At the rVV10 level, Hf3S5Te (P3m1, trigonal) shows an electronic density of states near the Fermi level (within about 0.2 eV) of 0.231 states/eV per atom, a Voigt–Reuss–Hill shear modulus of 22.88 GPa, an E_VRH of 56.84 GPa, an elastic stiffness c11 of 118.2 GPa, an elastic stiffness c12 of 23.31 GPa and an elastic stiffness c13 of 11.90 GPa. According to HISS, TiZrPt2S4Se4 (C2/m, monoclinic) (on the lattice of Hf2ZrTiS4Se4) has a calculated E_g of 1.3 eV. According to DFT (LDA), InTe (R-3m, rhombohedral) (remark: doubtful: the gap is so narrow that the bands may be crossed or inverted) has a calculated E_g of 0.1 eV. As measured, InTe (tetragonal TlSe-type, I4/mcm) has a band gap of 0.4 eV (77 K, scanning tunnelling spectroscopy). According to DFT (PBEsol), SrCu5 (F-43m) has a compression modulus of 94 GPa. According to DFT (r2SCAN), Al2InPAs2 (I-4m2, tetragonal) (at 1 GPa) (remark: without LO-TO splitting) has an ω_max(Γ) of 411 cm^-1. At the DFT (r2SCAN) level, Ru3As10P2 (P-1, triclinic) shows a heat of formation of -0.3 eV per atom. At the DFT (PBEsol) level, Ru2Sc3Al (P4/mmm, tetragonal) shows a room-temperature resistivity of 10 μΩ-cm. According to PBEsol+DMFT, NbHfPb2O6 (R3m, rhombohedral) has a calculated E_g of 0.0 eV. According to DFT (r2SCAN), Zr2TaRu6In3 (Cmmm) (remark: without LO-TO splitting) has an ω_max(Γ) of 237 cm^-1. At the r2SCAN+D3(BJ)-ATM level, ordered InP0.4As0.6 (Cm, monoclinic) shows an average volume per atom of 27 Å^3/atom. At the DFT (r2SCAN) level, Al4PN2Sb (P-4m2) shows an average volume per atom of 16 Å^3/atom. According to hybrid DFT (HSE06), AuKRbP (P21/m, monoclinic) (remark: doubtful) has a hole effective mass (harmonic mean over directions) of 1.628 m_0.